When BaTiO3 (R-3) is calculated with r²SCAN, the static dielectric constant is 17. In experiments on BaTiO3 (P4mm), the static permittivity is 1200 (298 K).
We ran PBEsol on CoNbSi (#189) and found that its calculated band gap is 0.0 eV.
When Be$_{2}$KBO$_{3}$F$_{2}$ (#155) is calculated with HSE06, the volume is 12 Å³/atom. Experiment gives it a volume of 11.78 Å³/atom (diffraction).
When Mg5STe4 (I-4) is calculated with HSE06, the volume is 31 Å³/atom.
When Sn$_{2}$ZrS$_{6}$ (#148) (cell parameters taken from ZrSn$_{2}$Se$_{6}$) is calculated with HSE06+D3(BJ), the calculated smallest direct gap is 1.607 eV.
We ran HSE06 on RhPt2Al3 (P4/mmm) and found that its calculated band gap is 0.0 eV.
When Sr4GeS5 (I4) is calculated with HSE12s, the calculated band gap is 3.1 eV.
When SnTiZrS$_{6}$ (#156) is calculated with rVV10, the lowest optical phonon at the zone centre (negative if imaginary) is -56.42 cm⁻¹.
When Ga$_{7}$As$_{4}$Sb$_{3}$ (#160) (under an applied pressure of 8 GPa) is calculated with MACE-MPA-0 (machine-learned potential), the volume is 23 Å³/atom.
When CdZn5S4Te2 (P3m1) is calculated with HSE06, the calculated band gap is 1.1 eV.
When Mg$_{2}$SrSe$_{3}$ (#71) is calculated with SG4, the electron effective mass is 0.15 m_e.
We ran HSEsol on cotunnite hafnium(IV) oxide (-1% axial strain in the [010] direction) and found that its calculated band gap is 4.8 eV. When unstrained HfO2 (monoclinic, P21/c) is measured, the band gap is 5.8 eV.
We ran PET-MAD-S 1.6 (machine-learned potential) on TiW$_{2}$SiC$_{4}$ (#156) (biaxial ε$_{∥}$ = -1%, (0001) plane) and found that its energy relative to the unstrained cell is 1.828 meV/atom and its mean in-plane stress, positive in tension is -2.431 GPa.
When C2HgN2 (I-42d) (at 2 GPa) is calculated with r2SCAN+rVV10, the volume is 18 Å³/atom. In experiments on C2HgN2 (I-42d) at ambient pressure, the volume is 20.64 Å³/atom (diffraction).
When rutile tin(IV) oxide (#136) (biaxial ε$_{∥}$ = -1%, (110) plane) is calculated with mBEEF, the energy relative to the unstrained cell is 5.734 meV/atom and the mean in-plane stress, positive in tension is -6.109 GPa.
When In$_{2}$KCsO$_{2}$ (#8) is calculated with PBEsol (remark: without LO-TO splitting), the highest zone-center phonon is 378 cm-1.